DFT results

Zr3TiSb2As2 (space group P-3m1), P3m1 order with 5% unlike pairs by PBEsol (remark: doubtful: a label or description may not fit the structure that was computed) → calculated electronic band gap 0.00 eV
Kr (space group Fm-3m), at 6 GPa by HSE06+D3 → calculated electronic band gap 9.17 eV [lab value: Kr (solid, Fm-3m) at ambient pressure: band gap = 11.6 eV (single crystal)]
Sr4ZnO5 (space group I4) by HSE06 → calculated electronic band gap 4.09 eV
WSSe (space group P3m1) by HSE06@PBE → calculated electronic band gap 0.91 eV [lab value: WSSe (P3m1): optical gap = 1.84 eV (film, 1 layer, photoluminescence band centre)]
TaNbAu8Ag2 (space group P4/mmm) by LDA → calculated electronic band gap 0.00 eV
CsCl-type PdIn, -1.5% biaxial strain in the (111) plane by vdW-DF-cx → calculated electronic band gap 0.00 eV [lab value: unstrained PdIn (B2, Pm-3m): band gap = 0 eV (a metal, no gap)]
HfTi2Se6 (space group C2/m), -2.4% biaxial strain in the (001) plane by HSE06 (remark: doubtful) → calculated electronic band gap 0.37 eV
In2GaSe2S (space group P3m1) by HSE06+D3 → calculated electronic band gap 1.47 eV
AlCoNi2C (space group P4/mmm) by HSE06 → calculated electronic band gap 0.00 eV
C3H5AuClN (space group P21/m), at 8 GPa by r2SCAN+D3(BJ) → calculated electronic band gap 2.77 eV
Al2Ti2O7 (space group C2/c) by rev-vdW-DF2 → calculated electronic band gap 3.54 eV
C15H10Te2 (space group P-1) by HSE06+D3 → calculated electronic band gap 1.24 eV